Li2B2S5 (Cmcm): calculated and measured properties

Volume. Calculations give 20.55 Å³/atom with DFT (PBE), 19.19 Å³/atom with r2SCAN+rVV10, 19.84 Å³/atom with DFT (r2SCAN) and 19.2 Å³/atom with DFT (PBEsol). In the lab it is 19.45 Å³/atom (diffraction).